crystal, space group, system, functional, volume [Å³/atom], experimental value
MnSbO₃, No. 160, (0001)-plane biaxial strain: -1%, PBEsol, 12.3, -
TiW₆, No. 69, (001)-plane biaxial strain: +2.4%, EAM (force field), 16.6, -
Sc3NiBC3, Cm, -, PBE, 11.7, -
Y₃Sc₄N₇, No. 166, ordered R3̄m structure with 29% unlike-atom pairs, PBE, 12.9, -
Y4CdAs4S, R3m, +2% uniaxial strain along [0001], PBE, 32.7, -
ZrMoRu2N2, P4mm, at 2 GPa, LDA, 12.2, -
Sr₂FeVO₆, No. 123, at 16 gigapascals, SevenNet-0 (machine-learned potential), 11.0, -
Cd₆SeTe₅, No. 156, -, LDA, 32.5, -
PbZn4Se5, R3m, -, PBE, 26.9, -
FeNiB, Ima2, +2.4% biaxial strain in the (001) plane, PET-OMat-S (machine-learned potential), 9.1, -
NiAs-type platinum monobismuthide, -, -, rev-vdW-DF2, 24.0, volume 22.13 Å³/atom (diffraction)
galena (PbS), Fm-3m, +2% uniaxial strain along [110], PBEsol, 25.9, "unstrained PbS (Fm-3m): volume 25.91 Å³/atom (150 K, diffraction)"
Ga2Sb3N4As, Imm2, -, PBEsol, 16.8, -
ZrCr₄N₅, No. 166, -, PBE, 9.6, -
ordered InSb₀.₆As₀.₄, No. 119, (001)-plane biaxial strain: -1.5%, PET-OMat-S (machine-learned potential), 33.3, -
ordered Ge₀.₁Si₀.₉, No. 8, [010] axis strained uniaxially by +1%, PBEsol, 20.4, -